Fe2CoGa (Fm-3m): calculated and measured properties

Lattice constant a: calculated: PBEsol 5.661 Å | expt.: 5.767 Å (L2_1)
Net moment: calculated: LDA 1.363 μB/atom; PBEsol 1.399 μB/atom; revTPSS 1.537 μB/atom; PBE 1.423 μB/atom; r²SCAN 1.739 μB/atom | expt.: 1.27 μB (saturation moment per atom, L2_1)
Volume: calculated: MACE-MPA-0 (machine-learned potential) 12.3 Å³/atom; PBEsol 11.34 Å³/atom; SevenNet-l3i5 (machine-learned potential) 11.98 Å³/atom | expt.: 11.99 Å³/atom (diffraction)